First-principles data

VSc3O7 (C222_1) by HSE06 → calculated energy band gap 2.90 eV
ScCuBaSe3 (Cmcm) by r2SCAN → calculated energy band gap 0.87 eV
SnF2 (P-3m1) by HSE06 → calculated energy band gap 4.02 eV
Ir5Rh2La12 (C2/m) by r2SCAN → calculated energy band gap 0.00 eV
GeTa3S6 (P6_3/mcm) by r2SCAN → calculated energy band gap 0.00 eV
RhSmBa3O6 (R-3c) by HSE06 (remark: 4f levels left out) → calculated energy band gap 3.70 eV
ZnSb (P2_1/c) by HSE06 → calculated energy band gap 0.54 eV; vs measured: ZnSb (Pbca): band gap = 0.56 eV
IrMoVTa (F-43m) by r2SCAN → calculated energy band gap 0.00 eV
PaTlCsCl6 (P-31c) by r²SCAN+rVV10 → calculated energy band gap 1.24 eV
Y4C2SeS (P-6m2) by r2SCAN → calculated energy band gap 0.25 eV
RhFe4V (F-43m) by HSE06 → calculated energy band gap 0.00 eV
SrSnO3 (C2221) by HSE06 → calculated energy band gap 3.72 eV; vs measured: SrSnO3 (Pnma): band gap = 3.9 eV (powder, 295 K, UV-Vis-NIR reflectance)